The (211) facet of TaTmB4 (Pbam, No. 55) was studied in r2SCAN, where its surface formation energy equals 2.34 J m-2.
Within r2SCAN, from the Fermi surface, ZnV3 (Cmmm, No. 65) is found to have a ⟨ωp⟩ of 4.65 eV.
Within r2SCAN+rVV10, Al2TeS2 (I41md, No. 109) is found to have an atomic volume of 25.2 Å3/atom.
Experimentally, Pd3P2S8 (P-3m1) has a band gap of 2.12 eV. palladium thiophosphate (P-3m1, No. 164) was studied in DD-r2SCANH with spin-orbit coupling, where its calculated band gap equals 2.73 eV.
AlCuSeS (I212121, No. 24) (temperature: 300, mass of: Al, mass: 69.7) was studied in Boltzmann equation in the hybrid HSE06, with Al's mass set to 69.7, where its coherence fraction κC/κL at room temperature (HSE06 phonon BTE, one element's mass changed) equals 2.00 %, its relative contribution of four-phonon processes to the scattering of heat-carrying modes at room temperature, from the HSE06 Boltzmann transport equation with the atomic mass of one element modified equals 15.0 %, its median mean free path for heat conduction at room temperature from the phonon Boltzmann equation with HSE06 and a modified mass for one element equals 144.4 nm, its HSE06 phonon BTE thermal conductivity in the a direction at room temperature with a modified mass for one atomic species equals 6.00 W/m-K, its lattice thermal conductivity along the b axis at room temperature from the Boltzmann transport equation in HSE06 with the atomic mass of one element changed equals 5.56 W/m-K and its HSE06 phonon thermal conductivity in the c direction at room temperature from the Boltzmann transport equation with the mass of one atomic species changed equals 6.17 W/m-K.
Cs2CdSnTe4 (I-42m) was studied in r2SCAN+rVV10, where its magnetic moment per atom equals 0.00 Bohr magnetons per atom.
Within r2SCAN's bands fitted to HSE06's (with spin-orbit coupling), CdInPS (R3m) is found to have a HSE06+SOC band gap of the bands used of 1.64 eV.
Within Meep, on r2SCAN+U with the gap of HSE06, VMg3O4 (I4/mmm, No. 139) is found to have a wire-grid polarizer extinction ratio at 248 nm of 6.9 dB and a pass-axis transmittance of the wire grid at 248 nm of 76 %.
Within r2SCAN+rVV10, actinium nitride (P63mc, No. 186) is found to have a r2SCAN-BTE κl ∥ a at room temperature of 19.92 W/m-K, a κph(300 K) parallel to b from the Peierls–Boltzmann equation at the r²SCAN level of 19.92 W/m-K, a phonon thermal conductivity along the c axis at room temperature from r2SCAN Boltzmann transport calculations of 26.71 W/m-K, a cutoff MFP giving half of the total lattice thermal conductivity at room temperature by the BTE with the r2SCAN meta-GGA of 49.5 nm, a directionally averaged lattice thermal conductivity κl at room temperature for a monoisotopic composition (Peierls–Boltzmann equation, r2SCAN) of 22.21 W/m-K and a r2SCAN BTE 4ph share of heat-carrying phonon scattering at room temperature of 5.2 %.
Ti2Ca3O7 (Cmc21, No. 36) was studied in the RPA on the rivals' mixture (on r2SCAN's orbitals), where its energy relative to the competing phase assemblage in the random-phase approximation equals 7 meV per atom.
Ir3Zn5 (Cmmm) was studied in r2SCAN, where its modulus of rigidity (G) equals 66 GPa and its Young's modulus (Y) equals 177 GPa.
Al4Ti2C5 (R-3m, No. 166) was studied in r2SCAN, where its modulus of rigidity (G) equals 132.2 GPa and its Young's modulus (Y) equals 325 GPa.
The (011) facet of NbBr2Cl2 (Immm, No. 71) was studied in r2SCAN+rVV10, where its surface formation energy equals 0.12 J m-2.
The (31-1) facet of Zn2Zr4O (C2/m, No. 12) was studied in PBEsol, where its surface formation energy equals 1.68 J m-2.
Within r2SCAN, Th3PN3 (R3m) is found to have a modulus of rigidity (G) of 58 GPa and a Young's modulus (Y) of 152 GPa.
Hf2Y2O5Se2 (I4/mmm, No. 139) was studied in r2SCAN with independent particles and HSE06's gap, at 589 nm, where its refractive-index anisotropy Δn at 589 nm (when below the direct energy gap) equals 0.015 and its index of refraction at λ = 589 nm (if hν is below the direct bandgap) equals 2.38.
InCa2N (Cmcm, No. 63) was studied in PBEsol, where its electrical resistivity at 300 K equals 83.5 μΩ·cm.
Measurements on TiTe2 (P-3m1) find a density of 6.28 g/cm³ and a cohesive energy of 3.84 eV per atom (heats of formation). 1T-titanium ditelluride (P-3m1, No. 164) was studied in r2SCAN+rVV10, where its crystal density equals 6.14 g/cm^3, its energy relative to competing phases equals -35 meV per atom, its E_coh per atom equals 4.14 eV/atom and its density of states at the Fermi level equals 0.42 per eV per atom.
Within r2SCAN, the (131) facet of RhMn2 (Cmcm, No. 63) is found to have a surface formation energy of 1.87 J m-2.
Within r2SCAN, Sc5Se6 (C2/m) is found to have a smallest principal value of the phonon-limited resistivity tensor at room temperature of 30.12 μΩ·cm.
The (10-1) surface of Sc3Sb2Se (C2/m) was studied in r2SCAN+rVV10, where its workfunction equals 3.74 eV.
LaSnO (R-3m) was studied in HSE06, where its formation energy from the elements equals -2.17 eV/atom.
Experiment gives ScP3O9 (I-43d) a volume of 14.33 Å³/atom (diffraction). Within r2SCAN, ScP3O9 (Cc) is found to have an atomic volume of 13.2 Å3/atom.
Within PBEsol, harmonic, IrGe (Pnma, No. 62) (element: Ge) is found to have a DFT-PBEsol per-axis ⟨u²⟩^(1/2) of Ge at T = 298 K of 0.079 angstrom.